Calculated properties

* W₄S₅Se₃ [Pm], Pm ordered phase, 40% dissimilar pairs: PBE+D3(BJ) density ρ 8.564 g cm⁻³, mean distance to the closest neighbouring atom 2.439 angstrom, unit-cell edge length a 5.540 angstrom, lattice constant b 3.200 angstrom, lattice constant c 12.39 angstrom, ∠(a, c) of the conventional cell 90.02 °
* TaAgO₃ [C2/c]: DFT (PBE) density ρ 6.482 g cm⁻³, mean distance to the closest neighbouring atom 1.936 angstrom, unit-cell edge length a 10.93 angstrom, lattice constant b 10.93 angstrom, lattice constant c 6.614 angstrom, ∠(a, c) of the conventional cell 119.2 °; vs observed: TaAgO3 (perovskite type): density = 9.244 g/cm³ (X-ray cell volume)
* ScAuO₂ [R3̄m]: DFT (PBE) (remark: doubtful) density ρ 8.019 g cm⁻³
* Pb₄C₃Ge [Amm2]: DFT (r2SCAN) density ρ 8.871 g cm⁻³, mean distance to the closest neighbouring atom 2.367 angstrom, unit-cell edge length a 3.873 angstrom, lattice constant b 7.984 angstrom, lattice constant c 11.35 angstrom, average distance from the Pb site to the atoms in its nearest-neighbour shell 2.372 angstrom
* BAl₃Sb₄ [Pmm2]: DFT (PBEsol) density ρ 4.766 g cm⁻³, mean distance to the closest neighbouring atom 2.542 angstrom, unit-cell edge length a 3.929 angstrom, lattice constant b 5.365 angstrom, lattice constant c 9.566 angstrom, average distance from the B site to its 5 nearest neighbors 2.461 angstrom
* MoWS₆ [P4/mmm]: DFT (PBEsol) density ρ 3.937 g cm⁻³, mean distance to the closest neighbouring atom 2.315 angstrom, unit-cell edge length a 4.634 angstrom, lattice constant c 9.274 angstrom, average distance from the S site to its 2 nearest neighbors 2.317 angstrom
* InAuI₄ [R3̄m]: PBE+D3(BJ) density ρ 6.764 g cm⁻³, mean distance to the closest neighbouring atom 3.009 angstrom, unit-cell edge length a 4.214 angstrom, lattice constant c 78.48 angstrom, average distance from the Au site to its 6 nearest neighbors 2.926 angstrom
* L12 InAg₃: DFT (PBE) density ρ 9.576 g cm⁻³, mean distance to the closest neighbouring atom 2.995 angstrom, unit-cell edge length a 4.236 angstrom, average distance from the Ag site to its 12 nearest neighbors 2.995 angstrom; vs observed: a = 4.144 Å (diffraction)
* Ni₃PdGeSi₃ [Pm]: DFT (PBEsol) density ρ 7.101 g cm⁻³, mean distance to the closest neighbouring atom 2.316 angstrom, unit-cell edge length a 5.263 angstrom, lattice constant b 3.406 angstrom, lattice constant c 5.733 angstrom, ∠(a, c) of the conventional cell 90.35 °
* Mg2Sn2STe3 [Pmmm]: DFT (PBEsol) density ρ 5.466 g cm⁻³, mean distance to the closest neighbouring atom 2.914 angstrom, unit-cell edge length a 4.181 angstrom, lattice constant b 6.068 angstrom, lattice constant c 8.392 angstrom, average distance from the Mg site to its 6 nearest neighbors 2.986 angstrom
* Hf2MoN3 [P-3m1]: DFT (r2SCAN) density ρ 12.36 g cm⁻³, mean distance to the closest neighbouring atom 2.204 angstrom, unit-cell edge length a 3.196 angstrom, lattice constant c 7.520 angstrom, average distance from the Hf site to its 6 nearest neighbors 2.230 angstrom
* HfSi₃C₂Ge₂ [Cm]: DFT (PBEsol) density ρ 6.182 g cm⁻³, mean distance to the closest neighbouring atom 2.068 angstrom, unit-cell edge length a 10.06 angstrom, lattice constant b 3.042 angstrom, lattice constant c 7.689 angstrom, ∠(a, c) of the conventional cell 99.64 °
* SiAs2CSe5 [P3m1]: rev-vdW-DF2 density ρ 5.374 g cm⁻³, mean distance to the closest neighbouring atom 2.538 angstrom, unit-cell edge length a 3.702 angstrom, lattice constant c 15.22 angstrom, average distance from the Si site to its 6 nearest neighbors 2.633 angstrom
* CdZnSeTe [P3m1]: DFT (PBEsol) density ρ 5.681 g cm⁻³, mean distance to the closest neighbouring atom 2.540 angstrom, unit-cell edge length a 4.292 angstrom, lattice constant c 7.040 angstrom, average distance from the Cd site to its 4 nearest neighbors 2.681 angstrom
* C15 HfW2 [Fd-3m]: DFT (r2SCAN) density ρ 16.61 g cm⁻³, mean distance to the closest neighbouring atom 2.837 angstrom, unit-cell edge length a 7.587 angstrom, average distance from the W site to its 6 nearest neighbors 2.682 angstrom; vs observed: density = 16.8 g/cm³ (approximate), a = 7.556 Å (MgCu2 type)
* MgK₆Te₄ [P6₃mc]: DFT (PBE) density ρ 2.804 g cm⁻³, mean distance to the closest neighbouring atom 3.225 angstrom, unit-cell edge length a 11.10 angstrom, lattice constant c 8.532 angstrom, average distance from the Mg site to its 4 nearest neighbors 2.850 angstrom
* SnHfSe₄ [Cmmm]: DFT (PBE) density ρ 6.168 g cm⁻³, mean distance to the closest neighbouring atom 2.668 angstrom, unit-cell edge length a 9.005 angstrom, lattice constant b 9.208 angstrom, lattice constant c 3.981 angstrom, average distance from the Se site to its 3 nearest neighbors 2.704 angstrom
* Sn₅Si₃ [P4̄3m]: DFT (PBEsol) density ρ 4.886 g cm⁻³, mean distance to the closest neighbouring atom 2.639 angstrom, unit-cell edge length a 6.130 angstrom, average distance from the Si site to its 4 nearest neighbors 2.621 angstrom
* TaAlO₄ [Pc]: DFT (PBEsol) density ρ 7.749 g cm⁻³, mean distance to the closest neighbouring atom 1.870 angstrom, unit-cell edge length a 4.762 angstrom, lattice constant b 4.761 angstrom, lattice constant c 5.172 angstrom, ∠(a, c) of the conventional cell 96.34 °; vs observed: TaAlO4 (alumotantite, Pbcn): density = 7.47 g/cm³
* BaSn5 [P6/mmm]: DFT (r2SCAN) density ρ 6.334 g cm⁻³, mean distance to the closest neighbouring atom 3.301 angstrom, unit-cell edge length a 6.528 angstrom, lattice constant c 5.192 angstrom, average distance from the Sn site to the atoms in its nearest-neighbour shell 3.227 angstrom; vs observed: a = 5.368, c = 7.097 Å (hexagonal, AlB2-derived variant, 300 K, powder x-ray diffraction with Si internal standard)
* CdCrO2 [P21/m]: DFT (PBEsol) density ρ 5.789 g cm⁻³, mean distance to the closest neighbouring atom 1.987 angstrom, average distance from the Cr site to its 4 nearest neighbors 1.942 angstrom
* Ir₂O₃ [Pnma]: DFT (PBE) density ρ 9.723 g cm⁻³, mean distance to the closest neighbouring atom 1.949 angstrom, unit-cell edge length a 12.36 angstrom, lattice constant b 2.719 angstrom, lattice constant c 8.790 angstrom, average distance from the Ir site to its 7 nearest neighbors 2.355 angstrom
* LiAsO2 [R-3m]: DFT (PBE) density ρ 4.351 g cm⁻³, mean distance to the closest neighbouring atom 2.208 angstrom, unit-cell edge length a 3.148 angstrom, lattice constant c 15.20 angstrom, average distance from the As site to its 6 nearest neighbors 2.201 angstrom
* Ge₂Ga₂Te₅ [P3̄m1]: rev-vdW-DF2 density ρ 6.278 g cm⁻³, mean distance to the closest neighbouring atom 2.843 angstrom, unit-cell edge length a 4.131 angstrom, lattice constant c 16.52 angstrom, average distance from the Te site to the atoms in its nearest-neighbour shell 2.929 angstrom
* Ti4CN3 [Pm-3m]: DFT (PBEsol) density ρ 5.407 g cm⁻³, mean distance to the closest neighbouring atom 2.112 angstrom, unit-cell edge length a 4.224 angstrom, average distance from the Ti site to its 6 nearest neighbors 2.112 angstrom
* NbHf₄CrN₆ [P3̄m1]: DFT (PBEsol) density ρ 12.13 g cm⁻³, mean distance to the closest neighbouring atom 2.192 angstrom, unit-cell edge length a 3.150 angstrom, lattice constant c 15.03 angstrom, average distance from the Hf site to its 6 nearest neighbors 2.232 angstrom
* C5Ge3Si2 [Cm]: DFT (PBE) density ρ 4.704 g cm⁻³, mean distance to the closest neighbouring atom 1.835 angstrom, unit-cell edge length a 10.64 angstrom, lattice constant b 3.200 angstrom, lattice constant c 7.892 angstrom, ∠(a, c) of the conventional cell 118.6 °
* MgSiN₂ [P6̄m2]: PBE+D3(BJ) density ρ 2.590 g cm⁻³, mean distance to the closest neighbouring atom 1.859 angstrom, unit-cell edge length a 3.221 angstrom, lattice constant c 5.738 angstrom, average distance from the Mg site to its 3 nearest neighbors 1.859 angstrom; vs observed: MgSiN2 (Pna21): density = 3.12 g/cm³ (X-ray density, X-ray powder diffraction)
* CaSi₆N₈ [Imm2]: DFT (PBEsol) density ρ 3.021 g cm⁻³, mean distance to the closest neighbouring atom 1.763 angstrom, unit-cell edge length a 7.918 angstrom, lattice constant b 9.249 angstrom, lattice constant c 4.814 angstrom, average distance from the Ca site to its 2 nearest neighbors 2.367 angstrom
* SnZrMg₄O₈ [F4̄3m]: DFT (PBEsol) density ρ 4.538 g cm⁻³, mean distance to the closest neighbouring atom 2.006 angstrom, unit-cell edge length a 8.604 angstrom, average distance from the Zr site to its 4 nearest neighbors 1.974 angstrom
* Hg₄CsAs₃ [P4/mmm]: DFT (PBE) density ρ 8.194 g cm⁻³, mean distance to the closest neighbouring atom 2.951 angstrom, unit-cell edge length a 4.850 angstrom, average distance from the Hg site to its 4 nearest neighbors 2.862 angstrom
* Pb2Si3C3Sn2 [R3m]: DFT (PBEsol) density ρ 7.069 g cm⁻³, mean distance to the closest neighbouring atom 2.271 angstrom, unit-cell edge length a 3.232 angstrom, lattice constant c 60.16 angstrom, average distance from the Pb site to the atoms in its nearest-neighbour shell 3.116 angstrom